First-principles data

Experimentally, CrSb2 (Pnnm) has an ordered moment of 1.9 μB (orthorhombic marcasite, for Cr, neutron diffraction). marcasite chromium diantimonide was studied in SCAN (remark: not the ground state), where its density of states N(E) averaged over approximately EF ± 0.4 eV equals 0.272 states/eV per atom, its spin polarization near the Fermi level equals -10.42 % and its largest local spin magnetic moment μ_spin equals 3.305 μB. Within r²SCAN, Al at the Sn position (Al_Sn) in SnGe₆Si in P3m1, no. 156 (1 in 4) (remark: doubtful) is found to have a density of states N(E) averaged over approximately EF ± 0.4 eV of 0.075 states/eV per atom. Within GGA-PBEsol, Li₃TlSe₃ in Pm-3m, no. 221 (remark: doubtful) is found to have a density of states N(E) averaged over approximately EF ± 0.4 eV of 0.245 states/eV per atom. P at the O position (P_O) in delafossite PdCoO₂ (1 in 14) was studied in r²SCAN, where its density of states N(E) averaged over approximately EF ± 0.4 eV equals 0.326 states/eV per atom. SnSi₅GeC₅ in Pm, no. 6 was studied in GGA-PBEsol, where its density of states N(E) averaged over approximately EF ± 0.4 eV equals 0.081 states/eV per atom, its G_VRH equals 104.9 GPa, its polycrystalline Young's modulus (Hill) equals 258.6 GPa, its highest phonon frequency at q = 0 for the cell used in the calculation equals 792.2 cm⁻¹ and its ΔE_mix vs. Pm SnSi₅Ge₆ and Pm SnSi₅C₆ equals 232.5 meV atom⁻¹. Within GGA-PBEsol, Ge substituting for As in rock-salt YAs in Fm-3m (1 in 16) is found to have a density of states N(E) averaged over approximately EF ± 0.4 eV of 0.221 states/eV per atom. A neutral vacancy on the Se sublattice (V_Se) (next to 3 Mo) in MoNbSe₄ in P-6m2, no. 187 (24-atom cell) was studied in GFN1-xTB (tight binding) (remark: doubtful: it relaxed to a cell whose proportions differ from the given one's by over 8%), where its density of states N(E) averaged over approximately EF ± 0.4 eV equals 0.649 states/eV per atom. Ru₃Pt in Pm-3m, no. 221 was studied in TPSS, where its density of states N(E) averaged over approximately EF ± 0.4 eV equals 1.013 states/eV per atom. TiCo₂InN in P4/mmm, no. 123 was studied in LDA, where its density of states N(E) averaged over approximately EF ± 0.4 eV equals 0.959 states/eV per atom, its spin polarization near the Fermi level equals -17.57 % and its largest local spin magnetic moment μ_spin equals 0.883 μB. Mn at the Cu position (Mn_Cu) (next to 2 Ag, 6 Cu and 4 Pt) in PtAgCu₂ in Pmm2, no. 25 (6.25% Mn) was studied in r²SCAN, where its density of states N(E) averaged over approximately EF ± 0.4 eV equals 0.349 states/eV per atom, its spin polarization near the Fermi level equals -0.28 %, its total spin magnetic moment of the cell equals 4.583 μB and its largest local spin magnetic moment μ_spin equals 4.047 μB. Within GGA-PBEsol, C substituting for N in HfZrN in Pmn21 (1 in 8) is found to have a density of states N(E) averaged over approximately EF ± 0.4 eV of 0.474 states/eV per atom. Within r²SCAN, Sb3Se8 in R-3 is found to have a density of states N(E) averaged over approximately EF ± 0.4 eV of 0.337 states/eV per atom.